First-principles data

PET-MAD-S 1.6 (machine-learned potential) gives RhSr2PbO5 (space group Immm) a lowest zone-center optical phonon frequency (negative if imaginary) of -139.7 cm-1.
GGA-PBEsol predicts that AuPd4Ba2P3 (space group P-4m2) has an electronic DOS in a window of about ±0.2 eV centered on the Fermi energy of 0.481 states/eV per atom.
GGA-PBEsol predicts that cubic perovskite VBaO3 (remark: doubtful) has a ΔEf of -2.74 eV/atom.
rev-vdW-DF2 predicts that SnH2F2 (space group C2/c) (under 1 GPa) has a theoretical direct band gap of 5.184 eV.
DFT-LDA gives PdZr2Si2 (space group P4/mbm) (remark: doubtful: it includes the strain energy of another functional's geometry) a structural energy difference relative to the C2/m form of 21.04 meV atom⁻¹.
In the lab, UPS (P4/nmm) shows a band gap of 0 eV (metallic, no gap). N12 gives UPS (space group I4/mmm) a theoretical band gap of 0.00 eV.
Experiment gives unstrained GaAs (F-43m) a volume of 22.59 Å³/atom (diffraction). Tersoff (force field) predicts that SC16 gallium monoarsenide ([111] axis strained uniaxially by -4.5%) has an average volume per atom of 20.3 Å^3/atom.
r2SCAN+rVV10 gives C18H4Cl4Sb4S4 (space group P-1) (remark: doubtful: the cells may differ in a second way, such as a distortion that only some of them made, so their differences needn't come from the stated change) a theoretical direct band gap of 1.041 eV.
TM predicts that stibnite Sb2S3 (space group Pnma) has a harmonic mean of the directional hole effective masses of 0.797 m_0.
HSE06 hybrid DFT gives V2TaHfO6 (space group R3) (under 15 GPa) a theoretical band gap of 0.00 eV.
GGA-PBEsol gives Pt3Ag2IrMo2 (space group Pmm2) ([001] axis strained uniaxially by -2%) an average volume per atom of 15.0 Å^3/atom.
N12 predicts that C6H6I2N2O (space group P-1) (remark: doubtful: it includes the strain energy of another functional's geometry) has a ΔEf of -0.22 eV/atom.
revPBE0 predicts that Li2SiSe3 (space group Cmc21) has an E_onset (α = 10 μm⁻¹) of 4.651 eV, an optical reflectance for 589 nm light of 13.79 %, an index of refraction n for 589 nm light of 2.182, a k (589 nm) of 0.000, an index of refraction n for 193 nm light of 2.767 and a k (193 nm) of 0.955.
r2SCAN meta-GGA gives Lu2OS2 (space group P21/c) (under 5 GPa) a harmonic mean of the directional hole effective masses of 0.727 m_0.
PET-OMat-S (machine-learned potential) predicts that GdPt3Ge (space group P4mm) (remark: without LO-TO splitting) has an ω_max(Γ) of 293 cm-1.
As measured, Se (P3221) has a C33 of 76.1 GPa (trigonal, single crystal, 298 K), a C44 of 14.9 GPa (hexagonal, single crystal, 300 K) and a Poisson's ratio of 0.27 (trigonal, isotropic value calculated from elastic data). r2SCAN+D3(BJ) gives trigonal elemental selenium (space group P3221) an elastic stiffness c33 of 89.46 GPa, an elastic stiffness c44 of 21.81 GPa and a Poisson's ratio (Voigt–Reuss–Hill average) of 0.262.
SevenNet-0 (machine-learned potential) gives Fe2SrSe4 (space group I4/m) (remark: without LO-TO splitting) an ω_max(Γ) of 307 cm-1.
WC gives RhMnZr2 (space group Cmmm) (remark: doubtful: it includes the strain energy of another functional's geometry) a ΔEf of -0.47 eV/atom.
HSE06 hybrid DFT predicts that Au4AgGa (space group Cmmm) has an average volume per atom of 17.3 Å^3/atom.
PET-OMat-S (machine-learned potential) gives Cu3SrGe4O12 (space group Im-3) (+1% (001) biaxial strain) an average volume per atom of 10.1 Å^3/atom.
rSCAN gives AlZnPd2Sr (space group I-4m2) a ΔEf of -0.64 eV/atom.
DFT-LDA gives C11H7N (space group P21) an electron band mass of 3.01 m_0.
HSE06 hybrid DFT predicts that PtSnS4 (space group C2/m) (with the lattice vectors of SnPtSe4) has a theoretical direct band gap of 2.232 eV.
r2SCAN meta-GGA predicts that AgTeS2 (space group Pmn21) (under 4 GPa) has a longest Te bond length in the first coordination shell of 2.373 Å and a volume change of -10.62 %.
optB88-vdW gives Co4Pd4Si3Ge (space group I4mm) (remark: doubtful: it includes the strain energy of another functional's geometry) a ΔEf of -0.41 eV/atom.
r2SCAN meta-GGA predicts that Sn4SSe3 (space group C2/m) ([001] axis strained uniaxially by -0.8%) has a longest Sn bond length in the first coordination shell of 3.008 Å and a ⟨ε⊥⟩ of 0.247 %.
AM05 predicts that MnAl2TiO6 (space group R3) (+1% biaxial strain in the (0001) plane) (remark: not the ground state) has a total magnetic moment per atom of 0.50 μB per atom.
GGA-PBEsol predicts that MnGe3S4 (space group Pmmm) (remark: not the ground state) has an average volume per atom of 18.4 Å^3/atom.
rVV10 gives C10H8BrN3O2 (space group P21/m) a harmonic mean of the directional hole effective masses of 4.738 m_0.
Measurements on unstrained BiVO4 (pucherite, Pbcn) find a density of 6.57 g/cm³. Measurements on unstrained BiVO4 (tetragonal scheelite type, I41/a) find a = 5.147, c = 11.722 Å. HSE06 hybrid DFT gives tetragonal scheelite bismuth vanadium tetraoxide (-0.8% (001) biaxial strain) a unit-cell edge length a of 5.069 Å, a lattice parameter c of 11.74 Å, a ρ of 7.134 g/cm3, a nearest-neighbor distance averaged over all atoms of 1.825 Å, a minimum distance from O to its nearest neighbors of 1.708 Å and a longest O bond length in the first coordination shell of 1.708 Å.
DFT-LDA predicts that Cu2Ta (space group Immm) has an average band velocity magnitude at EF of 5.098 10⁵ m/s.
Experimentally, C22H12N2O2S (P-1) at ambient pressure has a volume of 10.21 Å³/atom (173 K, diffraction). SevenNet-l3i5+D3(BJ) (machine-learned potential) predicts that C22H12N2O2S (space group P-1) (under 3 GPa) has an average volume per atom of 8.0 Å^3/atom.